1. Lu2IrPd intermetallic [#26]: r2SCAN V/N 20.2 Å³/atom
2. PaGa3 intermetallic [#139]: r2SCAN V/N 19.8 Å³/atom
3. Li3Pd2Bi2 intermetallic [#160]: r2SCAN V/N 18.9 Å³/atom
4. calcium yttrium telluride CaY2Te4 [#10]: r2SCAN+rVV10 V/N 34.3 Å³/atom
5. yttrium palladium germanide YPd2Ge2 [#139]: r2SCAN V/N 18.2 Å³/atom
6. palladium silver hydride Pd2AgH3 [#71]: r2SCAN V/N 9.3 Å³/atom
7. scandium aluminum chloride Sc3AlCl3 [#221]: r2SCAN+rVV10 V/N 21.5 Å³/atom
8. rubidium magnesium cadmium antimonide Rb2MgCdSb2 [#187]: r2SCAN+rVV10 V/N 36.6 Å³/atom
9. CsNaPdBr6 [F-43m], no spin: r2SCAN+rVV10 V/N 34.3 Å³/atom
10. LaPSe [#11]: r2SCAN V/N 25.2 Å³/atom
11. VKOF4 [#14]: r2SCAN+rVV10 V/N 13.8 Å³/atom; vs measured: volume 14.67 Å³/atom (diffraction)
12. K2VF7 [Cmme]: r2SCAN+rVV10 V/N 15.2 Å³/atom